Computed values

* rhombohedral Cd3S4Zn (R3m): MS1 theoretical band gap 1.64 eV
* rhombohedral C2Cs2MgO6 (R-3m): DFT-HSE06 theoretical band gap 4.80 eV
* Tl3VSe4 (I-43m), +3% biaxial strain in the (111) plane: HISS theoretical band gap 2.54 eV
* rhombohedral Lu2Ni3Ru (R-3m), (10-10) plane strained biaxially by -3.6%: WC theoretical band gap 0.00 eV
* MgZn3Te4 (P-4m2): DFT-HSE06 theoretical band gap 2.39 eV; vs experiment: MgZn3Te4 (alloy, F-43m): band gap 2.4 eV (UV-vis-NIR transmittance)
* monoclinic B2Cu2SSe2Te (C2): Hartree-Fock theoretical band gap 7.95 eV
* MgZn3S2Te2 (C2), +1.6% uniaxial strain along [100]: DFT-HSE06 theoretical band gap 2.62 eV
* Zr4GeSi (I422), -1.5% biaxial strain in the (100) plane: DFT-r2SCAN theoretical band gap 0.00 eV